Calculated properties

| Crystal | Symmetry | Case | Functional | Remark | Result | experimental value |
|---|---|---|---|---|---|---|
| scheelite HfGeO4 | - | - | revTPSS | - | computed largest eigenvalue gap in the neighborhood of the Fermi level 4.512 eV; computed energy gap between occupied and unoccupied states 4.512 eV | - |
| Hf2Se3Te | Pm | neutral O interstitial, 24-atom cell | evGW0@r2SCAN | - | computed largest eigenvalue gap in the neighborhood of the Fermi level 1.181 eV; computed energy gap between occupied and unoccupied states 1.181 eV | - |
| rhombohedral graphite (C) | R-3m | Li substituting for C, 1 in 50 | HSE12s | - | computed largest eigenvalue gap in the neighborhood of the Fermi level 0.484 eV; computed energy gap between occupied and unoccupied states 0.484 eV; M_tot per cell 3 μB; maximum local spin moment 0.390 μB | undoped C (phase not stated): band gap 5.4 eV |
| Ca2ScSbO6 | P21/c | - | r2SCAN | - | computed largest eigenvalue gap in the neighborhood of the Fermi level 4.598 eV; computed energy gap between occupied and unoccupied states 4.598 eV | - |
| Al2Ge2O7 | P21/m | - | r2SCAN+rVV10 | - | computed largest eigenvalue gap in the neighborhood of the Fermi level 3.778 eV; computed energy gap between occupied and unoccupied states 3.778 eV | - |
| hexagonal La2O3 | P-3m1 | - | HSE06 | - | computed largest eigenvalue gap in the neighborhood of the Fermi level 5.285 eV; computed energy gap between occupied and unoccupied states 5.285 eV | band gap 6.0 eV (approximate) |
| MoSeTe | P63mc | Sb on the Te site, doped with 12.5% antimony | r2SCAN+rVV10 | doubtful | computed largest eigenvalue gap in the neighborhood of the Fermi level 0.591 eV | - |
| Hg3ZrSe2Cl6 | P21/c | - | r2SCAN+rVV10 | - | computed largest eigenvalue gap in the neighborhood of the Fermi level 3.076 eV; computed energy gap between occupied and unoccupied states 3.076 eV | - |
| MgAl10O16 | R3m | neutral Mg-on-Al antisite defect (site 3 of 6), 27-atom host supercell | PBEsol | - | computed largest eigenvalue gap in the neighborhood of the Fermi level 5.080 eV; computed energy gap between occupied and unoccupied states 0.000 eV | - |
| BaNiO3 | P63mc | Hf on the Ni site, 1-in-6 replacement | r2SCAN | - | computed largest eigenvalue gap in the neighborhood of the Fermi level 1.749 eV; computed energy gap between occupied and unoccupied states 1.749 eV | - |
| Ga6AlBAs8 | Pm | neutral B-on-As antisite defect (site 7 of 8), 32-atom host supercell | HSE06 | - | computed largest eigenvalue gap in the neighborhood of the Fermi level 0.661 eV; computed energy gap between occupied and unoccupied states 0.000 eV | - |
| Cd2Zn3SSe4 | R3m | In substituting for Cd (next to 3 S and 1 Se), 1 in 8 | HSE06 | - | computed largest eigenvalue gap in the neighborhood of the Fermi level 1.364 eV; computed energy gap between occupied and unoccupied states 0.000 eV | - |
| CaMg2Al2N4 | Cm | - | PBEsol | - | computed largest eigenvalue gap in the neighborhood of the Fermi level 2.189 eV; computed energy gap between occupied and unoccupied states 2.189 eV | - |
| theta-Al2O3 | - | neutral vacancy on the O sublattice (site 1 of 3), 30-atom host supercell | HSE06@PBE | - | computed largest eigenvalue gap in the neighborhood of the Fermi level 4.778 eV; computed energy gap between occupied and unoccupied states 4.778 eV | undoped Al2O3 (θ, C2/m): band gap 7.4 eV |
| Ga3Al19In2Sb24 | P31m | pair in the middle configuration | HSE06 | - | computed largest eigenvalue gap in the neighborhood of the Fermi level 1.107 eV; computed energy gap between occupied and unoccupied states 1.107 eV; energy of the pair relative to the two isolated defects -0.031 eV | - |
| In3Ga5TeSe7 | P3m1 | Al on the Ga site (site 3 of 5), 1-in-15 replacement | r2SCANh | doubtful | computed largest eigenvalue gap in the neighborhood of the Fermi level 0.558 eV | - |
| CaV2O5 | P21/m | Pb on the vanadium site, 1-in-8 replacement | PBEsol | doubtful: the cell isn't fully relaxed | computed largest eigenvalue gap in the neighborhood of the Fermi level 0.884 eV; computed energy gap between occupied and unoccupied states 0.030 eV | - |
| Mo3S2Se4 | - | neutral S vacancy (site 1 of 2) in a sheet, 27-atom cell | HISS | - | computed largest eigenvalue gap in the neighborhood of the Fermi level 1.419 eV; computed energy gap between occupied and unoccupied states 1.419 eV | - |
| RbTl3I4 | Cmmm | neutral I vacancy (next to 1 Rb and 5 Tl), 32-atom cell | HSE06 | - | computed largest eigenvalue gap in the neighborhood of the Fermi level 2.605 eV; computed energy gap between occupied and unoccupied states 0.000 eV | - |
| melilite-type Sr2MgSi2O7 | - | - | HISS | - | computed largest eigenvalue gap in the neighborhood of the Fermi level 7.301 eV; computed energy gap between occupied and unoccupied states 7.301 eV | optical gap 7.0 eV (roughly, between 10 K and room temperature, from the excitation spectra of Eu²⁺) |
| Sc3Ga3Al2N8 | P-4 | - | HSE06 | - | computed largest eigenvalue gap in the neighborhood of the Fermi level 4.091 eV; computed energy gap between occupied and unoccupied states 4.091 eV | - |
| Ge8S3Se4Te | Cm | Cu on the Ge site (site 5 of 8), 1-in-24 replacement | HSE06 | doubtful: it relaxed to a cell whose proportions differ from the given one's by over 8% | computed largest eigenvalue gap in the neighborhood of the Fermi level 0.299 eV; computed energy gap between occupied and unoccupied states 0.000 eV | - |
| Y2HfO5 | C2/c | neutral O vacancy (site 3 of 3), 32-atom cell | HSE06 | - | computed largest eigenvalue gap in the neighborhood of the Fermi level 3.571 eV; computed energy gap between occupied and unoccupied states 2.089 eV | - |
| CrN2 | P63/mmc | Nb on the Cr site, 1-in-18 replacement | HSE06 | - | computed largest eigenvalue gap in the neighborhood of the Fermi level 0.512 eV; computed energy gap between occupied and unoccupied states 0.000 eV | - |
| Al3As2Sb | Pm | neutral vacancy on the Sb sublattice (site 1 of 2), 48-atom host supercell | HSE06 | - | computed largest eigenvalue gap in the neighborhood of the Fermi level 0.571 eV; computed energy gap between occupied and unoccupied states 0.530 eV; M_tot per cell 1 μB; maximum local spin moment 0.185 μB | - |
| Ga6Al2NP7 | R3m | Te on the P site (site 3 of 7), 1-in-21 replacement | r2SCAN | - | computed largest eigenvalue gap in the neighborhood of the Fermi level 0.508 eV; computed energy gap between occupied and unoccupied states 0.000 eV | - |
| InNbO4 | P2/c | Ge substituting for Nb, 1 in 4 | r2SCAN0 | - | computed largest eigenvalue gap in the neighborhood of the Fermi level 3.622 eV; computed energy gap between occupied and unoccupied states 1.418 eV; M_tot per cell 1 μB; maximum local spin moment 0.395 μB | - |
| Bi2Si3O9 | P63/m | Na on the Bi site, 1-in-4 replacement | PBE0 | doubtful | computed largest eigenvalue gap in the neighborhood of the Fermi level 2.836 eV | - |
| wurtzite CdTe | P63mc | Cu on the Cd site, 1-in-18 replacement | r2SCAN+D3(BJ)-ATM | - | computed largest eigenvalue gap in the neighborhood of the Fermi level 1.182 eV; computed energy gap between occupied and unoccupied states 0.000 eV | CdTe (P63mc): band gap 1.47 eV (film, UV-Vis absorption) |
| Pb4SnSe4Te | Cm | Al on the Pb site (site 2 of 4), 1-in-12 replacement | HSE06 | - | computed largest eigenvalue gap in the neighborhood of the Fermi level 0.747 eV; computed energy gap between occupied and unoccupied states 0.000 eV | undoped Pb4SnSe4Te (alloy, Fm-3m): band gap 0.14 eV (300 K, handbook value) |
| kesterite Cu2ZnGeS4 | - | Te on the Ge site, 1-in-5 replacement | HSE06 | - | computed largest eigenvalue gap in the neighborhood of the Fermi level 1.797 eV; computed energy gap between occupied and unoccupied states 1.797 eV | undoped Cu2ZnGeS4 (I-4): band gap 2.25 eV (single crystal, spectroscopic ellipsometry at room temperature) |
| Mg2SiTe4 | I-42m | Sb on the Te site, 1-in-20 replacement | AM05 | doubtful | computed largest eigenvalue gap in the neighborhood of the Fermi level 0.823 eV | - |